| Compound | Space group | System | Functional | Remark | Result | expt. |
|---|---|---|---|---|---|---|
| SrBe2P2 | I4/mmm | - | MACE-MPA-0 (machine-learned potential) | - | isotropic shear modulus μ (Hill approximation) 26.41 GPa; polycrystalline Young's modulus (Hill) 69.87 GPa; stiffness matrix element C11 172.5 GPa; stiffness matrix element C12 4.14 GPa; stiffness matrix element C13 38.22 GPa; stiffness matrix element C33 94.43 GPa | - |
| Cs2AgBiCl6 double perovskite | Fm-3m | - | mBEEF | - | cell volume per atom 32.8 Å³ per atom | volume 31.43 Å³/atom (293 K, diffraction) |
| MgBe2S3 | #9 | - | DFT-PBEsol | - | frequency of the highest optical mode at Γ in the computed cell 564.7 cm-1 | - |
| Au2Pd2SnSb | #160 | - | PET-OMAD-S (machine-learned potential) | without LO-TO splitting | highest phonon wavenumber at q = 0 (without LO–TO splitting) 171 cm-1 | - |
| Ba2CaWO6 | #12 | -2% uniaxial strain along [001] | DFT-PBEsol | - | static relative permittivity 28.4 | - |
| ScCoC2 | #38 | - | DFT (LDA) | - | density of states within about 0.2 eV of the Fermi energy 0.384 states/eV per atom; mean Fermi velocity ⟨vF⟩ 2.775 10⁵ m/s; isotropic shear modulus μ (Hill approximation) 112.5 GPa; polycrystalline Young's modulus (Hill) 286.8 GPa; Poisson's ratio (Hill) 0.274; longitudinal sound speed in the polycrystalline material 8.217 km s⁻¹ | - |
| La4CuIn3 | #25 | -0.5% uniaxial strain along [010] | DFT (r2SCAN) | without LO-TO splitting | highest phonon wavenumber at q = 0 (without LO–TO splitting) 160 cm-1 | - |
| Hf2Ta3Pt | R-3m | on the lattice of Hf2V3Pt | mBEEF | - | density of states within about 0.2 eV of the Fermi energy 0.561 states/eV per atom | - |
| MgGa2Te2Se2 | #5 | - | DFT (r2SCAN) | doubtful | electron effective mass m* 0.22 m0 | - |
| CaMg2Sb2 | P-3m1 | at 6 GPa | DFT-PBEsol | - | stiffness matrix element C33 94.78 GPa; stiffness matrix element C44 40.73 GPa; Poisson's ratio (Hill) 0.284; longitudinal sound speed in the polycrystalline material 4.993 km s⁻¹; isotropic aggregate VS 2.744 km s⁻¹; θD from elastic constants 311.8 K | CaMg2Sb2 (P-3m1) at ambient pressure: longitudinal speed of sound 4.33 km/s (polycrystal), transverse speed of sound 2.716 km/s (polycrystal) |
| LuHAt2 | P63/mmc | at 2 GPa | HSE06+D3 | - | (V − V0)/V0 -7.909 % | - |
| CoPdAgIn | #47 | - | v2-sregTM | - | total magnetic moment per atom 0.40 μ_B/atom | - |